First-principles data

DFT-LDA run on NaYF4 (R-3m) (remark: doubtful) finished: harmonic average of the effective mass of holes over crystal directions = 2.094 m₀
GGA-PBE run on TiW (Cmmm), +1.2% shear strain between [010] and [100] (remark: without LO-TO splitting) finished: ω_max(Γ) = 229 cm^-1
GGA-PBEsol run on Pb₃SnNb₂O₉ (P4/mmm, tetragonal) finished: enthalpy of formation = -1.84 eV/atom
PBE+U run on La₄CuAlO₈ (C2/m, monoclinic) (remark: doubtful) finished: harmonic average of the effective mass of holes over crystal directions = 1.910 m₀
GGA-PBE run on InGa₂AlO₆ (Cm, monoclinic), uniaxial strain ε = -2% along [001] finished: calculated lowest direct bandgap = 2.107 eV
GGA-PBE run on Ca₃Ti₂SnO₉ (Pm, monoclinic), at the lattice parameters of Pb₃Ti₂SnO₉ finished: average nearest-neighbor distance = 2.004 Å, mean distance between the Ca site and its first-shell neighbors = 2.611 Å
GGA-PBE run on KScTi2O6 (Amm2), on the lattice of KScZr2O6 finished: calculated band-gap energy = 2.39 eV
GGA-PBEsol run on Hf3ZrO8 (P1), +0.5% biaxial strain in the (001) plane finished: distance from Hf to its farthest first-shell neighbor = 2.230 Å, lattice strain perpendicular to the (001) planes = -0.350 %
GGA-PBEsol run on Ga₂AlSb₃ (P3m1, trigonal) finished: elastic modulus C33 = 104.2 GPa, elastic modulus C44 = 26.73 GPa
DFT-LDA run on InSe (indium monoselenide), 2D form, biaxial strain ε∥ = +4.8% (remark: doubtful) finished: harmonic average of the effective mass of holes over crystal directions = 1.772 m₀
GGA-PBE run on PbSi₃C₃Sn (Cm, monoclinic) finished: average volume per atom = 16.2 A^3/atom
DFT-LDA run on Co₃Au₅ (P4mm, tetragonal) finished: magnetic moment = 0.64 μB per atom
GGA-PBE run on InAlSb₂ (R3m, rhombohedral), P = 8 GPa finished: calculated lowest direct bandgap = 1.090 eV
vdW-DF-cx run on HfVAlC (P3m1, trigonal), P3m1 atomic arrangement with 50% mixed pairs finished: calculated band-gap energy = 0.00 eV
EAM (force field) run on Co₂Ni₂Cu (R3m, rhombohedral) finished: min. optical phonon freq. at Γ (imag. as negative) = 78.67 cm^-1
EAM (force field) run on PtAg (P-6m2, hexagonal), uniaxial strain ε = +1.5% along [0001] finished: strain-induced change in total energy = 2.230 meV per atom, uniaxial stress (tension positive) = 3.012 GPa
rev-vdW-DF2 run on 1T-platinum disulfide, -2.4% biaxial strain parallel to (0001) finished: lattice strain perpendicular to the (0001) planes = 5.801 %
DFT-LDA run on PtZn (P6₃/mmc, hexagonal), at the lattice parameters of PtSn (remark: doubtful) finished: density of states N(E) averaged over approximately EF ± 0.2 eV = 0.365 states/eV per atom
r²SCAN run on Ca₃Ga₈ (Immm, orthorhombic), -1% biaxial strain parallel to (001) finished: density of states N(E) averaged over approximately EF ± 0.4 eV = 0.308 states/eV per atom, strain-induced change in total energy = 1.781 meV per atom, average in-plane stress (σxx + σyy)/2 (tensile > 0) = -1.378 GPa
GGA-PBE run on Ir₃PdFe₃ (R3, rhombohedral) finished: magnetic moment = 1.15 μB per atom
PBE+rVV10L run on MoSTe (R3m, rhombohedral), +1.5% biaxial strain parallel to (0001) finished: average volume per atom = 21.8 A^3/atom
GGA-PBEsol run on brannerite-type MnV2O6 (C2/m), -2% biaxial strain in the (010) plane finished: unit-cell parameter a = 9.082 Å, lattice parameter b = 3.542 Å, c lattice constant = 6.428 Å, mass per unit volume = 4.435 g cm⁻³, average nearest-neighbor distance = 1.761 Å, min. Mn–1NN distance = 1.943 Å; vs experiment: MnV2O6 (C2/m): a = 9.301, b = 3.532, c = 6.752 Å (powder XRD, on the paper's own axes)
PBE+rVV10L run on NiNbO₄ (Immm, orthorhombic), at the lattice parameters of FeNbO₄ finished: magnetic moment = 0.00 μB per atom
GGA-PBEsol run on Hf₃S₅Te, 2D form (remark: doubtful) finished: VBM depth below vacuum = 5.12 eV
PET-MAD-S 1.6 (machine-learned potential) run on In₈N₅Sb₃ (Pm, monoclinic) finished: K0 = 55 GPa
CHGNet 0.3.0 (machine-learned potential) run on HfZr₂N₃ (P-3m1, trigonal), uniaxial strain ε = +0.75% along [0001] finished: average volume per atom = 12.1 A^3/atom
GGA-PBE run on TaNbVN₃ (P3m1, trigonal), +2.4% biaxial strain parallel to (0001) finished: lattice strain perpendicular to the (0001) planes = -0.739 %
PBE+D3(BJ) run on ZnSCl (P2₁/m, monoclinic) finished: average volume per atom = 18.8 A^3/atom
WC run on GeS (germanium monosulfide), 2D form, biaxial strain ε∥ = +2.4% finished: average electron effective mass = 0.22 m₀
GGA-PBE run on TaNb₂Bi₃ (Cm, monoclinic) (remark: doubtful) finished: Voigt–Reuss–Hill shear modulus = 44.15 GPa, E_VRH = 116.9 GPa, Voigt-Reuss-Hill Poisson ratio ν_VRH = 0.324, longitudinal wave velocity of the polycrystalline aggregate = 3.789 km s⁻¹, speed of sound (shear waves, polycrystal) = 1.933 km s⁻¹, ΘD (elastic) = 225.9 K
GGA-PBE run on Sc₄InN₅ (R-3m, rhombohedral), -3% biaxial strain parallel to (0001) (remark: doubtful: the gap is so narrow that the bands may be inverted) finished: average electron effective mass = 0.35 m₀
MACE-MPA-0 (machine-learned potential) run on InGa₂As₂Sb (P3m1, trigonal) finished: min. optical phonon freq. at Γ (imag. as negative) = 37.49 cm^-1